First-principles data

Compound, Symmetry, System, experimental value, Method, Remark, Mean atomic volume [Å^3/atom]
tetragonal InGa2, "I4/mmm, no. 139", -, -, SevenNet-l3i5 (machine-learned potential), doubtful: it relaxed to a cell whose proportions differ from the given one's by over 8%, 22.2
AuSe2Br6, P-1, -, -, r2SCAN+D3(BJ), -, 30.9
monoclinic Mn2Fe3Co2, "Cm, no. 8", -, -, r²SCAN, doubtful, 12.2
rhombohedral Pb3NiO4, "R-3c, no. 167", -, -, MACE-MPA-0 (machine-learned potential), -, 16.9
TiSi2-type RuAl2, -, under uniaxial strain of +2.4% in the [010] direction, -, GGA-PBEsol, -, 13.9
rhombohedral LaZrO2, "R-3m, no. 166", -, -, r²SCAN, -, 14.2
triclinic C22H12N2O2S, "P-1, no. 2", under 4 GPa, "C22H12N2O2S (P-1) at ambient pressure: volume = 10.21 Å³/atom (173 K, diffraction)", rVV10, -, 8.5
orthorhombic LaTaN2O, "Fmmm, no. 69", under biaxial strain of -1.5% in the (001) plane, -, GGA-PBEsol, -, 12.6
orthorhombic CoPtPd2, "Pmm2, no. 25", -, -, HSEsol, -, 14.1
K3SF, Pm-3m, -, -, r²SCAN, -, 25.3
trigonal MgPb2ZnTe4, "P3m1, no. 156", -, -, r²SCAN, -, 38.2
MnSn2TaO8, Immm, -, -, r²SCAN, -, 11.7
tetragonal ordered Cd0.5Zn0.5O, "I4_1/amd, no. 141", under 10 GPa, -, r²SCAN, -, 11.0
monoclinic RuO2 (ruthenium dioxide), "C2/m, no. 12", -, RuO2 (P42/mnm): volume = 10.46 Å³/atom (diffraction), GGA-PBEsol, -, 11.0
tetragonal Sc4ZrCd5, "P4/mmm, no. 123", -, -, r²SCAN, -, 21.8
hexagonal Cr3Cu, "P6_3/mmc, no. 194", -, -, GGA-PBEsol, -, 11.4